{"formula": "baddeleyite-type hafnium oxide", "case": "(010) slab, d_slab = 7.8 Å", "xc": "PBE0@PBE", "computed smallest direct gap [eV]": 4.132, "observed": "bulk HfO2 (monoclinic, P21/c): smallest direct gap = 5.61 eV (powder, 300 K, diffuse reflectance)"}
{"formula": "MoSeTe", "sg": "P63mc, No. 186", "xc": "DFT (PBE)", "computed smallest direct gap [eV]": 1.260}
{"formula": "silicon carbide (SiC)", "sg": "P-6m2, No. 187", "case": "isolated sheet, N = 2 layers", "xc": "HSE06@PBE", "computed smallest direct gap [eV]": 3.009, "observed": "bulk SiC (3C, F-43m): smallest direct gap = 6.0 eV (298 K)"}
{"formula": "PbCdO2", "sg": "P4mm, No. 99", "case": "isolated sheet, 1L", "xc": "rev-vdW-DF2", "computed smallest direct gap [eV]": 2.552}